Ni2Al (P-3m1), +4.5% uniaxial strain along [11-20] by SevenNet-0 (machine-learned potential) -> mean atomic volume 11.7 A^3/atom
PdNi3Si4 (Pm) by PBEsol -> mean atomic volume 12.5 A^3/atom
MgZnTe2 (R3m) by PBEsol -> mean atomic volume 30.6 A^3/atom
Pt₂AuSn (Fm-3m) by SevenNet-l3i5 (machine-learned potential) -> mean atomic volume 17.7 A^3/atom
GaSc₃N₄ (P-43m) by revTPSS -> mean atomic volume 13.9 A^3/atom
GeSi₂O₆ (C222), +0.8% uniaxial strain along [100] by rigid-ion Morse (force field) -> mean atomic volume 14.9 A^3/atom
SnGeO4 (P21/c), -0.5% biaxial strain in the (001) plane by rigid-ion Morse (force field) -> mean atomic volume 10.5 A^3/atom
Li₂TiMoO₆ (P4/mmm) by PBE -> mean atomic volume 11.5 A^3/atom
Hf₃TiN₄ (C2/m), -0.75% biaxial strain in the (010) plane by PET-OMat-S (machine-learned potential) -> mean atomic volume 11.1 A^3/atom
rutile (TiO₂), +1% uniaxial strain along [001] by MACE-MPA-0 (machine-learned potential) -> mean atomic volume 10.7 A^3/atom [measured: unstrained TiO2 (P42/mnm): volume = 10.41 Å³/atom (diffraction)]
ReCl₆ (R-3), -2% uniaxial strain along [0001] by LDA (remark: doubtful) -> mean atomic volume 21.0 A^3/atom
Ag₅FCl₄ (I4/mmm), +2% biaxial strain in the (100) plane by GFN1-xTB (tight binding) -> mean atomic volume 22.3 A^3/atom
TaMo₃S₅Se₃ (P3m1), +1% biaxial strain in the (0001) plane by PET-OMat-S+D3(BJ) (machine-learned potential) -> mean atomic volume 18.9 A^3/atom
Al₂NP (P-6m2), at 2 GPa by PET-MAD-S 1.6+D3(BJ) (machine-learned potential) -> mean atomic volume 15.8 A^3/atom
InAlSb₂ (R3m) by PBEsol -> mean atomic volume 31.8 A^3/atom
Sc₃InGa₂N₆ (P3m1) by r2SCAN -> mean atomic volume 10.9 A^3/atom